First-principles data

Q: What does HSE06 give for the (001) surface of Ti5Ru6As in Immm (19.3 Å film)?
A: The theoretical band gap is 0.00 eV.

Q: What does HSEsol give for V2MoTe6 in C2/m?
A: The theoretical band gap is 0.00 eV.

Task: estimate the GGA-PBEsol result for LiIn2Se3I in P1.
Answer: theoretical band gap 1.21 eV

Q: What does GGA-PBEsol give for the (1 0 1) surface plane of Ni4 Rh1 in I4/mmm (10.0 Å film)?
A: The theoretical band gap is 0.00 eV.

Q: What does rVV10 give for 1T-TaS2?
A: The theoretical band gap is 0.00 eV.

Task: estimate the GGA-PBEsol result for Al2 O5 Si1 in Cmcm.
Answer: theoretical band gap 5.60 eV
Experiment gives Al2 O5 Si1 (Pnma) a band gap of 9.1 eV (single crystal, XPS valence edge plus core-level electron energy loss onset).

Q: What does HSE06 give for Ag1 Au2 Pd3 Sn8 in Pm?
A: The theoretical band gap is 0.00 eV.

Q: What does HSE06 give for a (110) film of Ga2PAs (about 10 Å thick)?
A: The theoretical band gap is 1.19 eV.

Q: What does GGA-PBEsol give for the (11-20) surface plane of Ga4 N1 P2 Sb1 in P3m1 (5.7 Å film)?
A: The theoretical band gap is 0.62 eV.

Q: What does HSE06 give for the (10-10) surface plane of Fe1 Ni2 in P-62m (5.9 Å film)?
A: The theoretical band gap is 0.00 eV.

Task: estimate the SCAN+rVV10 result for F8 Sn2 Zr1 in C2/m.
Answer: theoretical band gap 4.15 eV

Q: What does SOGGA give for the (1 0 0) surface plane of Au1 Nb8 in I4/mmm (14.5 Å film)?
A: The theoretical band gap is 0.00 eV.

Q: What does GGA-PBEsol give for ScRuC2 in P4/nmm?
A: The theoretical band gap is 0.00 eV.

Q: What does HSE06 give for the (10-10) surface of WCo in R-3m (5.4 Å film)?
A: The theoretical band gap is 0.00 eV.

Task: estimate the r²SCAN+D4 result for B1 Ga1 N1 P1 in P3m1.
Answer: theoretical band gap 0.72 eV

Task: estimate the HSE03 result for Ba1 S1 Se2 in P-421m.
Answer: theoretical band gap 1.76 eV